With r²SCAN, we obtain for Cu substituting for Zn (site 3 of 4) in Zn2SSe (space group Pmc21) (1 in 16) a calculated widest gap near the Fermi level of 1.772 eV and a calculated gap between filled and empty levels of 0.000 eV.
Calculations on Tl replacing In (TlIn) in wolframite indium tantalate (12.5% Tl) with r²SCAN yield a calculated widest gap near the Fermi level of 3.612 eV and a calculated gap between filled and empty levels of 3.612 eV.
Calculations on In replacing Mg (InMg) in MgPtO₃ (space group R3c) (1 in 8) with DD-RSH-CAM yield a calculated widest gap near the Fermi level of 2.563 eV and a calculated gap between filled and empty levels of 0.000 eV.
With mBEEF, we obtain for N replacing Se (NSe) in a sheet of SbSeCl (1 in 10) a calculated widest gap near the Fermi level of 1.366 eV and a calculated gap between filled and empty levels of 0.000 eV.
With HSE06, we obtain for a neutral Se vacancy defect (VSe) (next to 4 Mg) in Mg₂Zn₃SSe₄ (space group R3m) (40-atom cell) a calculated widest gap near the Fermi level of 1.943 eV and a calculated gap between filled and empty levels of 1.943 eV.
Calculations on AgAlSSe (space group I2₁2₁2₁) with HISS yield a calculated widest gap near the Fermi level of 3.255 eV and a calculated gap between filled and empty levels of 3.255 eV.
In the lab, undoped MgTiO3 (geikielite, R-3) shows a band gap of 3.7 eV. With DD-RSH-CAM, we obtain for Bi replacing Ti (BiTi) in geikielite (magnesium titanate) (1 in 8) (remark: doubtful) a calculated widest gap near the Fermi level of 2.368 eV.
As measured, undoped AgInO2 (R-3m) has a band gap of 2.0 eV. Calculations on Ga replacing Ag (GaAg) in delafossite silver indium oxide (1 in 7) with HSE06 yield a calculated widest gap near the Fermi level of 0.981 eV and a calculated gap between filled and empty levels of 0.981 eV.
Calculations on In₂AlGa₅As₆Sb₂ (space group P3m1) (middle pair) with HSE06 yield a calculated widest gap near the Fermi level of 0.349 eV and a calculated gap between filled and empty levels of 0.349 eV.
Experiment gives undoped CsCdCl3 (P63/mmc) an optical gap of 4.75 eV (optical absorption). Calculations on neutral interstitial H (Hᵢ) in cubic perovskite cesium cadmium chloride (35-atom cell) with LDA yield a calculated widest gap near the Fermi level of 1.450 eV and a calculated gap between filled and empty levels of 0.000 eV.
Experiment gives Cu2ZnGeS4 (I-4) a band gap of 2.25 eV (single crystal, spectroscopic ellipsometry at room temperature). Calculations on kesterite copper zinc germanium sulfide with r2SCAN+D3(BJ)-ATM yield a calculated widest gap near the Fermi level of 1.060 eV and a calculated gap between filled and empty levels of 1.060 eV.
Calculations on Cl replacing Br (ClBr) in Ag₂HgBr₄ (silver tetrabromomercurate) (space group I4̄2m) (1 in 20) with HSE06 yield a calculated widest gap near the Fermi level of 2.551 eV and a calculated gap between filled and empty levels of 2.551 eV.